SnCN2H5I3 (Amm2): theory against experiment

Volume
- calculated, LDA: 19.46 Å³/atom
- calculated, PET-MAD-S 1.6 (machine-learned potential): 21.37 Å³/atom
- calculated, PBEsol+D3: 19.56 Å³/atom
- expt.: 21.13 Å³/atom (340 K, diffraction)